| Formula | Symmetry | Case | lab value | Theory | Result |
|---|---|---|---|---|---|
| tetragonal VGaPb2O6 | P4/mmm | - | - | PBE | lattice parameter along the a axis 3.908 Å; lattice parameter c 7.904 Å; density 8.679 g/cm3; average distance from each atom to its closest neighbor 2.067 Å; minimum first-shell coordination distance d_min of Pb 2.686 Å; longest Pb–neighbour distance in the first coordination sphere 2.876 Å |
| monoclinic SnCdSi2O7 | C2 | -0.75% biaxial strain in the (001) plane | - | PBE | lattice parameter along the a axis 6.804 Å; unit-cell edge length b 8.575 Å; lattice parameter c 4.747 Å; density 4.901 g/cm3; average distance from each atom to its closest neighbor 1.731 Å; minimum first-shell coordination distance d_min of Sn 2.060 Å |
| monoclinic Ni2RuPtSi4 | Pm | +0.8% biaxial strain in the (001) plane | - | PBE | lattice parameter along the a axis 5.496 Å; unit-cell edge length b 3.215 Å; lattice parameter c 6.136 Å; density 8.054 g/cm3; average distance from each atom to its closest neighbor 2.365 Å; minimum first-shell coordination distance d_min of Ni 2.314 Å |
| Ba2LaRuSe6 | R-3 | at 1.5 GPa | - | PBE | lattice parameter along the a axis 7.692 Å; lattice parameter c 16.88 Å; density 5.694 g/cm3; average distance from each atom to its closest neighbor 2.693 Å; first-shell ⟨d⟩ at the Se site 2.501 Å |
| trigonal ZnCd5S6 | P3m1 | +1% biaxial strain in the (0001) plane | - | PBEsol | lattice parameter along the a axis 4.099 Å; lattice parameter c 19.82 Å; density 4.720 g/cm3; average distance from each atom to its closest neighbor 2.478 Å; minimum first-shell coordination distance d_min of S 2.325 Å; longest S–neighbour distance in the first coordination sphere 2.531 Å |
| trigonal GaIn5N6 | P3m1 | -0.5% uniaxial strain along [0001] | - | PBE | lattice parameter along the a axis 3.529 Å; lattice parameter c 17.08 Å; density 6.564 g/cm3; average distance from each atom to its closest neighbor 2.125 Å; minimum first-shell coordination distance d_min of In 2.159 Å; longest In–neighbour distance in the first coordination sphere 2.202 Å |
| tetragonal MnLaPS | P4/nmm | at 12 GPa | - | PBEsol | lattice parameter along the a axis 3.683 Å; lattice parameter c 9.693 Å; density 6.488 g/cm3; average distance from each atom to its closest neighbor 2.492 Å; minimum first-shell coordination distance d_min of La 2.854 Å; longest La–neighbour distance in the first coordination sphere 3.240 Å |
| TiPt3Si4 | Pm | +1.5% biaxial strain in the (001) plane | - | PBE | lattice parameter along the a axis 5.670 Å; unit-cell edge length b 3.628 Å; lattice parameter c 6.126 Å; density 9.823 g/cm3; average distance from each atom to its closest neighbor 2.469 Å; minimum first-shell coordination distance d_min of Pt 2.425 Å |
| orthorhombic SnSi3CGe3 | Amm2 | +1% uniaxial strain along [010] | - | PBEsol | lattice parameter along the a axis 3.641 Å; unit-cell edge length b 8.300 Å; lattice parameter c 9.748 Å; density 4.880 g/cm3; average distance from each atom to its closest neighbor 2.231 Å; minimum first-shell coordination distance d_min of Ge 2.391 Å |
| orthorhombic PTaF8 | Cmmm | at 1.5 GPa | - | PBE+D3(BJ) | lattice parameter along the a axis 5.765 Å; unit-cell edge length b 7.296 Å; lattice parameter c 6.714 Å; density 4.280 g/cm3; average distance from each atom to its closest neighbor 1.847 Å; average distance from the P site to its 2 nearest neighbors 1.664 Å |
| rhombohedral Ni3Li4TeO8 | R-3m | - | - | PBE+U | lattice parameter along the a axis 6.028 Å; lattice parameter c 14.53 Å |
| tetragonal ZrHfN2 | P4/nmm | -1.2% biaxial strain in the (110) plane | - | PBEsol | lattice parameter along the a axis 3.184 Å; lattice parameter c 17.91 Å; density 10.89 g/cm3; average distance from each atom to its closest neighbor 2.219 Å; minimum first-shell coordination distance d_min of Zr 2.232 Å; longest Zr–neighbour distance in the first coordination sphere 2.276 Å |
| orthorhombic TiZrSr2O6 | Pmm2 | - | - | PBE | lattice parameter along the a axis 4.055 Å; unit-cell edge length b 8.031 Å; lattice parameter c 4.166 Å; density 5.023 g/cm3; average distance from each atom to its closest neighbor 2.094 Å; shortest interatomic distance involving Ti 1.823 Å |
| monoclinic NiPtTi2Si4 | Pm | -0.8% biaxial strain in the (001) plane | - | PBE | lattice parameter along the a axis 5.374 Å; unit-cell edge length b 3.636 Å; lattice parameter c 6.062 Å; density 6.475 g/cm3; average distance from each atom to its closest neighbor 2.408 Å; minimum first-shell coordination distance d_min of Si 2.293 Å |
| tetragonal SrIBr | P4/nmm | at 0.5 GPa | - | PBE | lattice parameter along the a axis 5.470 Å; lattice parameter c 7.696 Å; density 4.246 g/cm3; average distance from each atom to its closest neighbor 3.319 Å; minimum first-shell coordination distance d_min of I 3.429 Å; longest I–neighbour distance in the first coordination sphere 3.868 Å |
| Ta3SbO10 | Pmm2 | -1.2% uniaxial strain along [001] | - | PBEsol | lattice parameter along the a axis 3.878 Å; unit-cell edge length b 3.854 Å; lattice parameter c 12.87 Å; density 7.118 g/cm3; average distance from each atom to its closest neighbor 1.931 Å; minimum first-shell coordination distance d_min of O 1.860 Å |
| trigonal In4TeSe2S | P3m1 | P3m1 order with 0% unlike pairs | - | PBE+D3(BJ) | lattice parameter along the a axis 4.065 Å; lattice parameter c 16.77 Å; density 5.376 g/cm3; average distance from each atom to its closest neighbor 2.677 Å |
| monoclinic NbScCl8 | P2 | - | - | PBE+D3(BJ) | lattice parameter along the a axis 6.113 Å; unit-cell edge length b 7.273 Å; lattice parameter c 6.231 Å; density 2.644 g/cm3; average distance from each atom to its closest neighbor 2.346 Å; cell angle beta (conventional cell) 107.2 ° |
| monoclinic Cu2OSe | C2 | - | - | LDA | lattice parameter along the a axis 4.447 Å; unit-cell edge length b 4.427 Å; lattice parameter c 5.757 Å; density 6.515 g/cm3; average distance from each atom to its closest neighbor 2.036 Å; cell angle beta (conventional cell) 92.80 ° |
| orthorhombic Ir3PdGeSi | Pmma | at 6 GPa | - | PBE | lattice parameter along the a axis 5.452 Å; unit-cell edge length b 3.883 Å; lattice parameter c 8.060 Å; density 15.26 g/cm3; average distance from each atom to its closest neighbor 2.485 Å; minimum first-shell coordination distance d_min of Ge 2.458 Å |
| monoclinic V2HoK3Se8 | P21 | - | - | PBE | lattice parameter along the a axis 9.405 Å; unit-cell edge length b 7.091 Å; lattice parameter c 12.79 Å; cell angle beta (conventional cell) 90.30 ° |
| tetragonal Ni3CoFe2Mn2 | P4mm | at 5 GPa | - | PBEsol | lattice parameter along the a axis 2.413 Å; lattice parameter c 14.07 Å; density 9.256 g/cm3; average distance from each atom to its closest neighbor 2.402 Å; minimum first-shell coordination distance d_min of Ni 2.413 Å; longest Ni–neighbour distance in the first coordination sphere 2.479 Å |
| orthorhombic Ti3SrBa2O9 | Pmm2 | - | - | PBE | lattice parameter along the a axis 3.974 Å; unit-cell edge length b 11.92 Å; lattice parameter c 4.147 Å; density 5.491 g/cm3; average distance from each atom to its closest neighbor 2.082 Å; minimum first-shell coordination distance d_min of Sr 2.678 Å |
| rhombohedral ZnMgSe2 | R3m | - | - | PBEsol | lattice parameter along the a axis 4.084 Å; lattice parameter c 20.13 Å; density 4.242 g/cm3; average distance from each atom to its closest neighbor 2.473 Å |
| orthorhombic SiS2 | - | - | a = 5.564 Å (structure determination, on the paper's own axes), density = 2020 kg/m³ (298 K) | PBE+D3(BJ) | lattice parameter along the a axis 5.403 Å; unit-cell edge length b 9.556 Å; lattice parameter c 5.527 Å; density 2.146 g/cm3; average distance from each atom to its closest neighbor 2.140 Å; shortest interatomic distance involving Si 2.140 Å |
| hexagonal AgCo | P-6m2 | -1.2% uniaxial strain along [11-20] | - | LDA | lattice parameter along the a axis 2.646 Å; lattice parameter c 4.401 Å; density 10.48 g/cm3; average distance from each atom to its closest neighbor 2.610 Å; minimum first-shell coordination distance d_min of Co 2.610 Å; longest Co–neighbour distance in the first coordination sphere 2.678 Å |
| tetragonal Sc4YN5 | I4/m | - | - | PBEsol | lattice parameter along the a axis 7.190 Å; lattice parameter c 4.567 Å; density 4.765 g/cm3; average distance from each atom to its closest neighbor 2.210 Å |
| CsPbBr2I | Amm2 | - | - | PBEsol | lattice parameter along the a axis 6.080 Å; unit-cell edge length b 11.72 Å; lattice parameter c 12.24 Å; density 4.771 g/cm3; average distance from each atom to its closest neighbor 3.134 Å; minimum first-shell coordination distance d_min of I 3.073 Å |
| orthorhombic HfGeW2O10 | Pmm2 | -1% biaxial strain in the (001) plane | - | PBEsol | lattice parameter along the a axis 3.697 Å; unit-cell edge length b 7.300 Å; lattice parameter c 6.407 Å; density 7.480 g/cm3; average distance from each atom to its closest neighbor 1.843 Å; minimum first-shell coordination distance d_min of Ge 1.778 Å |
| layered alpha-AlLiO2 | - | - | a = 2.799, c = 14.18 Å (α), density = 3.4 g/cm³ (α, theoretical density) | PBEsol | lattice parameter along the a axis 2.803 Å; lattice parameter c 14.19 Å; density 3.401 g/cm3; average distance from each atom to its closest neighbor 1.962 Å; minimum first-shell coordination distance d_min of O 1.915 Å; longest O–neighbour distance in the first coordination sphere 2.102 Å |
| orthorhombic Ti2CaSrO6 | Cmcm | - | - | PBE | lattice parameter along the a axis 7.787 Å; unit-cell edge length b 7.798 Å; lattice parameter c 7.811 Å; density 4.473 g/cm3; average distance from each atom to its closest neighbor 2.081 Å; minimum first-shell coordination distance d_min of O 1.962 Å |
| monoclinic VNb2WO8 | Pm | -3% uniaxial strain along [100] | - | PBEsol | lattice parameter along the a axis 4.673 Å; unit-cell edge length b 2.868 Å; lattice parameter c 9.811 Å; density 6.928 g/cm3; average distance from each atom to its closest neighbor 1.965 Å; minimum first-shell coordination distance d_min of O 1.905 Å |